Within MACE-MPA-0 (machine-learned potential), substitutional Ti on the Cr site (TiCr) (site 2 of 2) in MgCr<sub>4</sub>S<sub>8</sub> in R-3m (site fraction 1/8) is found to have a substitutional energy of -2.17 eV.

Within r2SCAN, Sc<sub>6</sub>P<sub>2</sub>As<sub>3</sub>Sb in C2/m is found to have a K<sub>0</sub> of 90 GPa.

Within PBEsol, a neutral Co vacancy (VCo) in CrCoAl<sub>5</sub> in P4/mmm (28 atoms per supercell) is found to have a N(E) within ~0.4 eV of E<sub>F</sub> of 0.473 states/eV per atom, a spin polarization near the Fermi level of 9.30 %, a total spin magnetic moment of the cell of 10.1 μ_B and a maximum local spin moment of 2.511 μ_B.

The (100) surface of BaLaFeO4 in I4mm (7.5 Å film) was studied in HISS (remark: doubtful: this k-mesh is coarse for a metal), where its ionization potential equals 4.91 eV.

The (010) surface plane of Pd<sub>5</sub>CuGa<sub>6</sub> in Cmmm (6.5 Å thin film) was studied in r2SCAN+D3(BJ) (remark: doubtful), where its N(E) within ~0.2 eV of E<sub>F</sub> equals 0.395 states/eV per atom.

Within HSE06, Cu2GeTe3 in Cm is found to have a cell volume per atom of 27.1 Å3/atom.

A neutral Mg antisite on the Ga site (MgGa) in MgZrGa<sub>2</sub> in P4/mmm (32 atoms per supercell, pure elements as reference) was studied in MACE-MPA-0 (machine-learned potential), where its energy of formation equals 0.82 eV.

Within r2SCAN, MgYAl<sub>4</sub> in Immm is found to have an a-axis lattice constant of 4.470 Å, a unit-cell edge length b of 6.579 Å, a length of lattice vector c of 8.106 Å, a crystallographic density D<sub>x</sub> of 3.081 g/cc, an average nearest-neighbor distance of 2.781 Å and a shortest nearest-neighbor distance of 2.658 Å. Measurements on MgYAl4 (MgZn2 type, P63/mmc) find a density of 3.48 g/cm³ (X-ray density, X-ray diffraction).

Within r2SCAN+SOC, the (11-20) surface plane of Mg<sub>4</sub>Pt<sub>2</sub>GaSi in P-6m2 (4.3 Å thin film) (remark: doubtful: it includes the strain energy of another functional's geometry) is found to have an E<sub>surf</sub> of 1.18 J/m2.

Within HISS, the (010) surface plane of CuCd<sub>2</sub>InSe<sub>4</sub> in Cm (6.3 Å thin film) is found to have a calculated direct band gap of 1.795 eV. Measurements on bulk CuCd2InSe4 (alloy, F-43m) find a band gap of 1.05 eV.

Ni<sub>4</sub>Zn in I4/m was studied in r2SCAN, where its a-axis lattice constant equals 5.565 Å, its length of lattice vector c equals 3.523 Å, its crystallographic density D<sub>x</sub> equals 9.137 g/cc, its average nearest-neighbor distance equals 2.457 Å and its shortest nearest-neighbor distance equals 2.450 Å.

The (100) surface plane of MoIr<sub>8</sub> in I4/mmm (16.3 Å thin film) was studied in HSE06, where its N(E) within ~0.2 eV of E<sub>F</sub> equals 0.611 states/eV per atom.